Simulation summary

AlSb with 15% AlAs, doped with 10^20.5 cm⁻³ Be, grown at 900 °C with anion share 0.7
functional: our DFT code (r²SCAN)
acceptor depth: 0.0336 eV

Al3Ca4Si3 [P-3m1]
functional: DFT (r2SCAN)
net magnetic moment μ: 0.00 μ_B/atom

As4Ni4RbY [P4/nmm]
functional: DFT (r2SCAN)
volume per atom: 18.8 Å³/atom

BaY2NiO5 [P4/mbm], no spin
functional: DFT (r2SCAN)
modulus of elasticity in shear: 83 GPa
Young's modulus E: 211 GPa

hydrogen in palladium with a vacancy concentration of 1000 ppm at 25 °C
functional: DFT (PBE)
migration barrier height: 0.251 eV
trap binding energy: 0.150 eV

TlCu2Se2 [I4/mmm], (001) surface, another cut
functional: DFT (PBE)
γ_surf: 0.26 J m⁻²

threefold-coordinated oxygen vacancy adjacent to Al in 5 nm HfO2 on 3.6 nm SiO2
functional: HSE06 defect levels and relaxation energies in a Poisson and trap-rate device model
MW: 3.60 V
log10 of the retention time in seconds: 6.69
common logarithm of the time to erase in seconds: -2.38

Cu2P2Th [P-3m1], (0001) face
functional: DFT (r2SCAN)
γ_surf: 0.65 J m⁻²

IRu2Y2 [P-6m2]
functional: DFT (r2SCAN)
crystal density: 6.35 g/cm^3
formation energy ΔEcp relative to the most competing phases: 67 meV/atom
cohesive energy per atom: 5.06 eV per atom
density of states at the Fermi level: 0.55 per eV per atom

As4MgSc2Zr [I4/mmm], pH: 7
functional: a Pourbaix diagram (r²SCAN, with tabulated energies of ions and oxides)
Pourbaix decomposition energy at pH 7 and 0 V: 1.53 eV per atom
mole fraction of constituent elements other than O and H leached or evolved as gas at 0 V, pH 7: 12 %
Pilling–Bedworth ratio for the O-containing solids formed at pH 7 and 0 V: 0.6

SrCa2Sb2 [P-3m1]
functional: DFT (r2SCAN)
heat of formation: -1.26 eV per atom

ferrielectric CuInP2S6
functional: DFT (r2SCAN)
net magnetic moment μ: 0.00 μ_B/atom

Σ5(100) twist boundary in nickel decorated with chlorine and sulfur
functional: our DFT code (PBE)
GB energy: -0.484 J m⁻²
E_seg: -1.54 eV per solute
Rice–Wang embrittling potency: 2.44 eV per solute

AcPtSi [I4_1md], (101) face
functional: DFT (r2SCAN)
γ_surf: 1.20 J m⁻²

Ge5Ti6 [Ibam], (100) face
functional: DFT (r2SCAN)
molecular H2 adsorption energy (DFT, r2SCAN): -0.39 eV

PbI2 [P63/mmc]
functional: r²SCAN+rVV10
calculated E_gap: 2.43 eV
experiment: PbI2 (P-3m1): band gap 2.6 eV (300 K)

AcB2C2Th [C2/m]
functional: DFT (r2SCAN)
volume per atom: 17.0 Å³/atom

KRbS [Pnma]
functional: hybrid DFT (HSE06)
calculated E_gap: 3.41 eV

AlGeSr [P-6m2], (10-10) face
functional: DFT (PBE)
γ_surf: 0.77 J m⁻²

O2Rb2 [Immm]
functional: DFT (r2SCAN)
volume per atom: 22.1 Å³/atom

scheelite-type AgO4Tc
functional: DFT (r2SCAN)
r2SCAN-calculated ε_inf: 5.12

GeLuO6Sb [P312]
functional: DFT (r2SCAN)
heat of formation: -2.35 eV per atom

La2PtRu [Pm-3m], (110) face
functional: DFT (r2SCAN)
γ_surf: 0.82 J m⁻²

⅓ H + ⅓ OH + ⅓ SH on Si(111) at +2.8% strain
functional: DFT (PBEsol)
remark: counted from the hydrogen-terminated face
surface stress change: 0.191 N/m

Cl2S2Ta [C2/m]
functional: HSE06+D3
volume per atom: 20.5 Å³/atom

strained Al22Ga26N48:Sn with ε = −1%
functional: VASP (PBEsol, Makov-Payne)
depth of the (+/−) level: -0.271 eV
effective electron correlation energy U: 0.625 eV
energy for optical ionization: 0.950 eV

CuGaSe2 with 27% CuGaS2, doped with 10^18 cm⁻³ Na, grown at 575 °C with anion share 0.9 and copper share 0.9 and 10^0 bar of hydrogen
functional: VASP (PBEsol)
remark: hydrogen from H2 or its compound with the anion, whichever gives it the lower chemical potential
thermodynamic supersaturation: -0.0946 eV

Chevrel-phase Mo6S8Tl
functional: DFT (r2SCAN)
volume per atom: 19.6 Å³/atom

GdPPd [P6_3/mmc]
functional: DFT (r2SCAN)
net magnetic moment μ: 2.36 μ_B/atom

UAs [R-3m]
functional: DFT (r2SCAN)
crystal density: 10.12 g/cm^3
formation energy ΔEcp relative to the most competing phases: -245 meV/atom
cohesive energy per atom: 5.37 eV per atom
density of states at the Fermi level: 0.57 per eV per atom
experiment: UAs (Fm-3m): cohesive energy 1046 kJ/mol (heats of formation); UAs (face-centred cubic, Fm-3m): density 10.77 g/cm³

BiI3 [Cmcm], (010) face
functional: optB86b-vdW
γ_surf: 0.14 J m⁻²

rock-salt CsCl [Fm-3m]
functional: r²SCAN+rVV10
net magnetic moment μ: 0.00 μ_B/atom